Calculated properties

ordered PbS0.125Se0.5Te0.375 (Pm, No. 6) was studied in r²SCAN+rVV10, where its volume per atom equals 30.9 A^3/atom.
Cs2AuMnCl6 (P-3m1, No. 164) (pressurized to 6 GPa) was studied in GGA-PBE, where its volume per atom equals 24.0 A^3/atom.
Within RPBE, GaSb (P4/mmm) is found to have a volume per atom of 24.9 A^3/atom.
Experiment gives unstrained MgAg (Pm-3m) a volume of 18.16 Å³/atom (diffraction). Within GGA-PBE, beta′-MgAg (biaxially strained by +1.5% in the (001) plane) is found to have a volume per atom of 18.7 A^3/atom.
Within GGA-PBE, TlGaBi2 (P3m1, No. 156) is found to have a volume per atom of 38.1 A^3/atom.
BiTaTe4 (Pmn2_1, No. 31) (biaxially strained by -0.8% in the (001) plane) was studied in PBE+D3(BJ), where its volume per atom equals 30.2 A^3/atom.
Experiment gives PbCl2 (Pnma) a volume of 25.91 Å³/atom (diffraction). cotunnite (lead chloride) (Pnma, No. 62) was studied in CHGNet 0.3.0 (machine-learned potential), where its volume per atom equals 27.7 A^3/atom.
As measured, Li2SrNb2O7 (I4/mmm) has a volume of 11.76 Å³/atom (diffraction). Ruddlesden–Popper Li2SrNb2O7 (I4/mmm, No. 139) was studied in GGA-PBEsol, where its volume per atom equals 11.7 A^3/atom.
In the lab, SnO (P4/nmm) shows a volume of 17.48 Å³/atom (diffraction). Within r²SCAN+rVV10, tin monoxide (Pmn2_1, No. 31) is found to have a volume per atom of 18.9 A^3/atom.
Within r²SCAN, MgLa2SiO6 (P4/mmm, No. 123) is found to have a volume per atom of 11.0 A^3/atom.
half-Heusler yttrium platinum bismuthide was studied in GGA-PBE, where its volume per atom equals 25.8 A^3/atom.
ordered KInI0.5Cl0.5Br (P4mm, No. 99) was studied in GGA-PBE, where its volume per atom equals 35.7 A^3/atom.
Sr2TiSnO6 (Fm-3m) was studied in AM05, where its volume per atom equals 12.8 A^3/atom.
InGa2Al3N6 (P3m1, No. 156) (-1% axial strain in the [0001] direction) was studied in GGA-PBEsol, where its volume per atom equals 11.5 A^3/atom.
Measurements on GaP (F-43m) at ambient pressure find a volume of 20.24 Å³/atom (diffraction). gallium phosphide (P6_3mc, No. 186) (pressurized to 10 GPa) was studied in GFN1-xTB (tight binding), where its volume per atom equals 20.2 A^3/atom.
Within GGA-PBEsol, ordered Mg0.5Hg0.5Se0.5Te0.5 (R3m, No. 160) (-3% axial strain in the [1-100] direction) is found to have a volume per atom of 30.2 A^3/atom.
Within PET-OMat-S (machine-learned potential), RuCoNiSi6 (P3m1, No. 156) is found to have a volume per atom of 13.8 A^3/atom.
Sn2OS (P-4m2, No. 115) was studied in rev-vdW-DF2, where its volume per atom equals 22.1 A^3/atom.
Within PET-MAD-S 1.6 (machine-learned potential), ZrTaSi2 (R-3m, No. 166) is found to have a volume per atom of 17.9 A^3/atom.
ordered Ge0.4Si0.6 (R-3m, No. 166) was studied in optB88-vdW, where its volume per atom equals 21.8 A^3/atom.
Experimentally, unstrained La2CuO4 (Cmce) has a volume of 13.63 Å³/atom (diffraction). Within GGA-PBEsol, T′-phase lanthanum cuprate (+0.5% axial strain in the [100] direction) is found to have a volume per atom of 14.0 A^3/atom.
Within GGA-PBE, ordered Hf0.25Zr0.75O2 (P-4m2, No. 115) (biaxially strained by -0.8% in the (001) plane) is found to have a volume per atom of 11.3 A^3/atom.
In experiments on As (R-3m), the volume is 21.53 Å³/atom (diffraction). arsenic (Pm-3m, No. 221) was studied in GGA-PBEsol, where its volume per atom equals 19.5 A^3/atom.
Measurements on unstrained TiSi2 (Fddd) find a volume of 14.14 Å³/atom (diffraction). Within WC, C54-titanium disilicide (biaxially strained by +1.5% in the (001) plane) is found to have a volume per atom of 14.3 A^3/atom.
BaLi2 (P6/mmm, No. 191) was studied in PET-OMat-S (machine-learned potential), where its volume per atom equals 37.5 A^3/atom.
In the lab, VC (Fm-3m) shows a volume of 9.14 Å³/atom (diffraction). rock-salt VC (Fm-3m) was studied in LDA, where its volume per atom equals 8.6 A^3/atom.
ordered Cd0.2Mg0.8O (I-4m2, No. 119) (biaxially strained by -2.4% in the (001) plane) was studied in SCAN, where its volume per atom equals 12.4 A^3/atom.
orthorhombic ditungsten carbide was studied in PET-OMAD-S (machine-learned potential), where its volume per atom equals 12.3 A^3/atom.
AuCu3Sn4 (C2/m) (-0.8% biaxial strain in the (001) plane) was studied in GGA-PBEsol, where its volume per atom equals 19.2 A^3/atom.
WCrO6 (P4/mmm, No. 123) was studied in GGA-PBEsol, where its volume per atom equals 12.8 A^3/atom.
copper gallium telluride (P4/mmm, No. 123) was studied in PET-MAD-S 1.6 (machine-learned potential), where its volume per atom equals 22.8 A^3/atom.
Within MACE-MPA-0 (machine-learned potential), NiCu (Pmmn, No. 59) (biaxially strained by +1.5% in the (001) plane) is found to have a volume per atom of 11.5 A^3/atom.